First-principles data

r2SCAN+U run on KFeMo2O8 [P-3m1, trigonal] finished: volume per atom = 16.5 A^3/atom
r2SCAN+rVV10 run on tungsten ditelluride [C2/m, monoclinic] finished: volume per atom = 26.4 A^3/atom
r2SCAN meta-GGA run on CsCo4S4I [Cmmm] finished: volume per atom = 22.6 A^3/atom
r2SCAN+rVV10 run on TlTaS3 [Pnma, orthorhombic] finished: volume per atom = 25.7 A^3/atom; vs expt.: volume = 22.97 Å³/atom (diffraction)